Within r2SCAN, MgLaYAl (space group F-43m) is found to have a min. optical phonon freq. at Γ (imag. as negative) of 139.5 cm^-1.
SnTe2 (space group I4/mmm) was studied in TM, where its N(E) within ~0.2 eV of E_F equals 0.634 states/eV per atom.
Within PBEsol, rhombohedral HfZrN2 (space group R-3m) (in the unit cell of YHfN2) is found to have a N(E) within ~0.2 eV of E_F of 0.343 states/eV per atom, a mean carrier speed at the Fermi energy of 7.881 10⁵ m/s, a direction-averaged Drude plasma frequency of 7.367 eV, a Drude ħω_p (ab-plane component) of 7.663 eV, a ρ_0λ averaged over transport directions of 8.156 10⁻¹⁶ Ω m² and a basal-plane ρλ of 7.695 10⁻¹⁶ Ω m².
monoclinic MnCaBr6 (space group C2) was studied in LDA, where its magnetic moment equals 0.38 μB/atom.
D022 Ni3Nb (ε_[001] = +1%, uniaxial) was studied in PBEsol, where its volume equals 12.0 Å³/atom. Experimentally, unstrained Ni3Nb (I4/mmm) has a volume of 12.14 Å³/atom (diffraction).
tetragonal Zn2RuLa3 (space group P4/mmm) was studied in r2SCAN, where its a-axis length equals 3.634 Å, its lattice parameter c equals 11.45 Å, its ρ equals 7.125 g/cc, its average distance from each atom to its closest neighbor equals 3.145 Å, its shortest Ru–X distance (X in the first shell) equals 3.094 Å and its largest Ru–ligand distance in the first coordination shell equals 3.094 Å.
Within r2SCAN, tetragonal CuRu2Mo3 (space group P4/mmm) is found to have a N(E) within ~0.2 eV of E_F of 0.910 states/eV per atom, a direction-averaged Drude plasma frequency of 7.233 eV, a Drude ħω_p (ab-plane component) of 8.106 eV, a bare c-axis plasma frequency ω_p,c of 5.055 eV, a ρ_0λ averaged over transport directions of 5.688 10⁻¹⁶ Ω m² and a basal-plane ρλ of 4.397 10⁻¹⁶ Ω m².
Within HISS+SOC, GaAl3As2Sb2 (space group P3m1) is found to have an average electron effective mass of 0.10 mₑ.
Within r2SCAN, orthorhombic CuTa (space group Cmcm) (in the unit cell of TaIr) is found to have a N(E) within ~0.2 eV of E_F of 1.101 states/eV per atom, a mean carrier speed at the Fermi energy of 2.531 10⁵ m/s, a direction-averaged Drude plasma frequency of 3.647 eV and a ρ_0λ averaged over transport directions of 11.67 10⁻¹⁶ Ω m².
Within MACE-MPA-0 (machine-learned potential), WPtCd (space group P4/nmm) (+3% biaxial strain in the (001) plane, other dimensions held) is found to have a min. optical phonon freq. at Γ (imag. as negative) of -37.25 cm^-1.
Within HISS, trigonal Mo4W3Ta2 (space group P-3m1) is found to have a calculated bandgap energy of 0.00 eV.
tetragonal Al3Ni8C (space group P422) was studied in HSE06, where its N(E) within ~0.4 eV of E_F equals 0.370 states/eV per atom.